C5H9Cl4Hg2NO2 (P1): theory against experiment

Volume. Calculations give 13.65 Å³/atom with SevenNet-0+D3(BJ) (machine-learned potential), 13.84 Å³/atom with HSE06+D3 and 13.32 Å³/atom with r²SCAN+D3(BJ). Measurements give 13.73 Å³/atom (293 K, diffraction).